Simulation summary

formula & symmetry & system & method & remark & result & measured \\
\hline
As₂Sb₂SeTe₅ & #8 & neutral arsenic vacancy (V_As) (next to 6 Te), 30-atom supercell, referenced to the pure elements & PBE+D3 & doubtful: it includes the strain energy of another functional's geometry & formation enthalpy 1.2 eV & - \\
TiGeO4 & Imm2 & (100) surface, 3.7 Å film & DFT (PBEsol) & - & calculated direct gap Eg,dir 3.780 eV & - \\
Mg₂SnGeO₆ & #146 & antimony atom occupying a tin lattice site (Sb_Sn), 1 of 4 replaced & LAK & - & net magnetic moment of the simulation cell (spin only) 1 μ_B; maximum atom-resolved spin moment 0.245 μ_B & - \\
YGaSe₃ & #156 & isolated sheet, 1L & HSE06@PBE & doubtful & VBM depth below vacuum 7.1 eV & - \\
TaZrCu & #107 & neutral zirconium antisite on the copper site (Zr_Cu), 27-atom supercell, referenced to the pure elements & DFT (r2SCAN) & - & formation enthalpy 1.6 eV & - \\
Al3SbP2 & Cc & neutral Sb vacancy, 36-atom cell, from the pure elements & PET-OMat-S (machine-learned potential) & - & formation enthalpy 3.0 eV & - \\
KMgP & Cmme & neutral H interstitial, under -4.5% of biaxial strain in the (110) plane (on the ordered crystal's own axes), 24-atom cell, from the pure elements & DFT (r2SCAN) & doubtful: it includes the strain energy of another functional's geometry & formation enthalpy 1.6 eV & - \\
tetragonal tungsten disilicide & #139 & neutral silicon antisite on the tungsten site (Si_W), 27-atom supercell, Si-rich conditions & DFT (PBEsol) & - & formation enthalpy 3.2 eV & - \\
YInN₂ & #123 & (110)-oriented surface, slab thickness = 9.6 Å & DFT (PBE) & - & γ_surf 0.8 J/m² & - \\
ordered Si₀.₅Ge₀.₅ & #1 & neutral silicon vacancy (V_Si) (site 3 of 6), 24-atom supercell, Si-rich conditions & SevenNet-0 (machine-learned potential) & doubtful: the cell, or its vacuum, may be too small for this result & formation enthalpy 2.3 eV & - \\
YAgAu₃In & #160 & - & PET-OMat-S (machine-learned potential) & - & heat of formation -0.4 eV atom⁻¹ & - \\
PaPt₃ & #194 & (0001)-oriented surface, slab thickness = 10.1 Å & DFT (LDA) & doubtful: it includes the strain energy of another functional's geometry & γ_surf 1.6 J/m² & - \\
WSSe & #164 & isolated sheet, 2-layer slab & DFT (LDA) & - & calculated direct gap Eg,dir 1.774 eV & WSSe (alloy, P63/mmc): optical gap = 1.77 eV (1 layer, micro-photoluminescence peak) \\
TiPtSe₄ & #164 & antimony atom occupying a platinum lattice site (Sb_Pt), 1 of 6 replaced & DFT (LDA) & doubtful: the average over energy may be far from the value at the Fermi level itself, and can even change the other way & N(E) within ~0.4 eV of EF 0.335 states/eV per atom & - \\
orthorhombic palladium monogermanide & - & (001)-oriented surface, slab thickness = 9.3 Å & DFT (r2SCAN) & - & electron work function 4.6 eV & - \\
MgSO4 & Pnma & N substituting for O (site 2 of 3), 6.25% N & DFT (PBE) & - & net magnetic moment of the simulation cell (spin only) 1 μ_B; maximum atom-resolved spin moment 0.435 μ_B & - \\